CsK3Cl4 (Cmmm) | r²SCAN+D4 | calculated band gap 5.6 eV
monoclinic MgCd5S6 (Cm), -3.6% (010) biaxial strain | HSE | calculated band gap 2.4 eV
tetragonal KNaMg2Bi2 (P4mm) | LAK | calculated band gap 0.3 eV
CaLaGa4 (Imm2) | HISS | calculated band gap 0.0 eV
orthorhombic Ge2ZrTiO8 (Imm2) | HISS | calculated band gap 4.3 eV
tetragonal In2GeTe (I-42d) | GGA-PBEsol | calculated band gap 0.0 eV
Mg3ZnS2Te2 (R3m) | HSE | calculated band gap 2.3 eV
tetragonal Cs2SrCaAs2 (P-4m2) | GGA-PBEsol | calculated band gap 1.2 eV
tetragonal Ti3MoCuNi (I4/mmm) | HSEsol | calculated band gap 0.0 eV
monoclinic ZrTiSe4 (C2/m) | HISS | calculated band gap 0.8 eV
Mg5NbO6 (C2/m) | HSE (remark: doubtful: a missing or small moment may come from starting with too little spin, or none) | calculated band gap 0.0 eV
monoclinic Rb2NaRhI4Br2 (C2/m), P = 2 GPa | HISS | calculated band gap 2.3 eV
hexagonal ScPdP (P-62m) | HISS | calculated band gap 0.0 eV
rhombohedral CsTl2InCl6 (R3), at the lattice parameters of CsK2InCl6 | r²SCAN | calculated band gap 3.8 eV
hexagonal SrCdOSe (P63mc), at the lattice parameters of BaCdOSe | PBEsol+D3 | calculated band gap 1.3 eV
GaS (R3m), -1.5% biaxial strain in the (0001) plane | MVS | calculated band gap 2.2 eV [observed: GaS (3-layer polytype, R3m): band gap 2.53 eV (nanostructure, optical)]